Calculated properties

## HfV₄W (space group F4̄3m, #216)
r2SCAN results
electron occupation of the 5d subshell per hafnium atom: 3.1
EF-referenced center of mass of the occupied Hf 5d partial DOS: -1.40 eV
electron occupation of the 3d subshell per vanadium atom: 4.0
EF-referenced center of mass of the occupied V 3d partial DOS: -1.14 eV
electron occupation of the 5d subshell per tungsten atom: 5.0
EF-referenced center of mass of the occupied W 5d partial DOS: -1.46 eV

## ErIr3B2 (space group P6/mmm)
r2SCAN results
volume per atom: 13.2 Å³/atom
experiment: ErIr3B2 (C2/m): volume = 13.11 Å³/atom (diffraction)

## La2AsO2 (space group I4/mmm)
r2SCAN results
volume per atom: 21.5 Å³/atom

## Zr6PtSn (space group Pm-3)
r2SCAN results
orbital-resolved DOS at EF for Zr 4d (eV⁻¹ per Zr atom): 1.21
orbital-resolved DOS at EF for Pt 5d (eV⁻¹ per Pt atom): 0.18
orbital-resolved DOS at EF for Sn 5s (eV⁻¹ per Sn atom): 0.039
orbital-resolved DOS at EF for Sn 5p (eV⁻¹ per Sn atom): 0.16

## BiNiSc₂O₆ (space group R3, #146)
r²SCAN+U results
CBM effective mass: 2.50 m_0

## CaRh₂Al₃ (space group Cmcm, #63)
r2SCAN results
elastic shear modulus: 42.1 GPa
Young's modulus of elasticity: 110 GPa
ν: 0.31
density ρ: 5.00 g cm⁻³
bulk modulus under hydrostatic loading: 90.5 GPa
universal anisotropy factor AU: 1.4

## Ca₂Pt₄InAl₃ (space group P4̄m2, #115)
r2SCAN results
real dielectric function ε1(633 nm): -12
imaginary permittivity ε″ at 633 nm: 12

## CaNbPd6 (space group P4/mmm)
r2SCAN results
average Ca Bader charge: 1.32 e
average Nb Bader charge: 1.54 e
average Pd Bader charge: -0.48 e

## CrB-type LuGa
r2SCAN results
(ρλ)_max (worst transport axis): 24.3 ×10⁻¹⁶ Ω m²
current spin polarization: 31 %

## C6H6O3 (space group P-1)
r²SCAN+rVV10 results
electron density-of-states effective mass: 6.4 m_0
300 K effective density of conduction-band states NC: 4e+20 cm⁻³
spacing of the two lowest CBs: 0.00 eV
hole effective mass: 2.8 m_0
mdh*: 5.4 m_0
valence-band effective DOS at room temperature: 3.2e+20 cm⁻³

## LaAu₃Si₂ (space group C2/m, #12)
r2SCAN results
reflectivity at 450 nm: 48 %
reflectivity at 550 nm: 53 %
reflectivity at 633 nm: 53 %
reflectivity at 650 nm: 53 %

## CaWB₄ (space group Pbam, #55)
r2SCAN results
imaginary part of the interband dielectric function at 3 eV: 15
imaginary part of the interband dielectric function at 5 eV: 10